DFT results

YCo₂Ga₅ [Immm, no. 71] by DFT (r2SCAN) => bulk modulus 106 GPa
C₈H₁₂ClCu [P-1, no. 2] by r2SCAN+rVV10 => bulk modulus 10 GPa
Sr2Pd2Ga3 [C2/m] by DFT (r2SCAN) => bulk modulus 49 GPa
wurtzite copper iodide by r2SCAN+rVV10 => bulk modulus 47 GPa [experiment: CuI (F-43m): bulk modulus 36.6 GPa (powder, high-pressure neutron diffraction)]
La₃Ru₂B₂N₃ [I4/mmm, no. 139] by DFT (r2SCAN) => bulk modulus 167 GPa
AgSeS [P2/m, no. 10] by DFT (r2SCAN) => bulk modulus 58 GPa
VW₂MnB₄ [Pmm2, no. 25] by DFT (r2SCAN) => bulk modulus 301 GPa
SrPdCr₂O₈ [P-3, no. 147] by DFT (r2SCAN) => bulk modulus 19 GPa
CaBiO3 [R-3] by DFT (r2SCAN) => bulk modulus 101 GPa
NiPd₆Al₂ [Fmmm, no. 69] by DFT (r2SCAN) => bulk modulus 171 GPa
CaZrRh₂ [P4/mmm, no. 123] by DFT (r2SCAN) => bulk modulus 108 GPa
NbGaSi [Cmcm, no. 63] by DFT (r2SCAN) => bulk modulus 159 GPa
Ti5SnSi2 [I4/mcm] by DFT (r2SCAN) => bulk modulus 125 GPa
LaScZn₂ [P4/mmm, no. 123] by DFT (r2SCAN) => bulk modulus 62 GPa
BaPd₂Pt [R-3m, no. 166] by DFT (r2SCAN) => bulk modulus 103 GPa
GdNiGa₄ [Cmcm, no. 63] by DFT (r2SCAN) => bulk modulus 96 GPa